Simulation summary

HSE06 run on ordered LaAl₀.₂₅In₀.₇₅Se₂ [Cm, #8] finished: average volume per atom = 26.1 Å^3/atom
PET-OMat-S (machine-learned potential) run on PbGe₂Se₃ [Cmcm, #63] finished: average volume per atom = 25.5 Å^3/atom
PBEsol run on PdAgSn₄ [P4/mmm, #123] finished: average volume per atom = 23.5 Å^3/atom
PET-OMat-S (machine-learned potential) run on Sc₄CBiPb [Cmcm, #63] finished: average volume per atom = 22.1 Å^3/atom
r2SCAN run on delta-Al₃Ni₂ finished: average volume per atom = 13.5 Å^3/atom
SevenNet-l3i5 (machine-learned potential) run on Nb₃V₃GeSi₂ [P6̄2m, #189] finished: average volume per atom = 15.0 Å^3/atom
r2SCAN run on Pd₃CuGa₂ [P4/mmm, #123] finished: average volume per atom = 14.0 Å^3/atom
MACE-MPA-0 (machine-learned potential) run on IrAlO₄ [Cmmm, #65] finished: average volume per atom = 10.2 Å^3/atom
PBEsol run on hexagonal trinickel nitride finished: average volume per atom = 9.5 Å^3/atom
PET-OMat-S (machine-learned potential) run on IrCo₅Al₆ [Cmmm, #65] finished: average volume per atom = 12.0 Å^3/atom
r2SCAN run on Y₂NiP [Amm2, #38] finished: average volume per atom = 20.3 Å^3/atom
r2SCAN run on Ca3Cu3Ga6SnSi2 [C2] finished: average volume per atom = 18.6 Å^3/atom
PBEsol run on ordered Ta₀.₅Nb₀.₅Zn₃ [Pmm2, #25] finished: average volume per atom = 15.2 Å^3/atom
r2SCAN run on rock-salt ScN [Fm-3m] finished: average volume per atom = 11.5 Å^3/atom [observed: volume 10.94 Å³/atom (diffraction)]
r2SCAN run on MgSc4AgZn2 [R-3m] finished: average volume per atom = 19.9 Å^3/atom
PBEsol run on La2Y3Bi4Sb [Imm2] finished: average volume per atom = 31.9 Å^3/atom